With r2SCAN meta-GGA, we obtain for SmTe (space group Fm-3m, cubic) (remark: for a trivalent lanthanide) a ν$_{iso}$ of 0.332, an elastic stiffness constant C$_{12}$ of 14.7 GPa and an elastic stiffness constant C$_{13}$ of 14.7 GPa.

Experimentally, CdGeP2 (I-42d) has a volume of 22.15 Å³/atom (diffraction). With r2SCAN+rVV10, we obtain for chalcopyrite CdGeP2 (space group I-42d) an atomic volume of 22.2 Å³ per atom.

In experiments on Yb2Ti2O7 (Fd-3m), the ordered moment is 0.95 μB (for Yb, at 0.06 K, by neutron diffraction, on a powder). With B3LYP, we obtain for pyrochlore Yb$_2$Ti$_2$O$_7$ a spin magnetic moment of Yb of 0.96 μB.

Calculations on β-K3AlF6 (space group I4/m) with HSEsol yield a calculated minimum direct band gap of 8.85 eV.

In experiments on LuPtBi (F-43m), the Debye temperature is 190 K (cubic half-Heusler, calorimetric, specific heat). Calculations on half-Heusler LuPtBi with r2SCAN+D3 yield a v$_L$ of 3.59 km/s, a shear sound velocity of 1.90 km/s and a Debye temperature of 220 K.

As measured, CsCl (Pm-3m) has a volume of 34.84 Å³/atom (diffraction). Calculations on α-CsCl with PBEsol, at 300 K with vibrations, on the crystal relaxed again in that yield an atomic volume of 35.3 Å³ per atom.

Measurements on UO3 (P21) find a formation enthalpy of -1220.3 kJ/mol, or -3.1619 eV/atom (β, 298.15 K, solution calorimetry). With vdW-DF2, we obtain for beta-UO$_3$ an E$_f$ of -3.37 eV per atom.

As measured, SrMoO4 (I41/a) has a volume of 14.64 Å³/atom (298 K, diffraction). Calculations on scheelite-type SrMoO4 (space group I41/a) with DFT (PBEsol) yield an atomic volume of 14.4 Å³ per atom.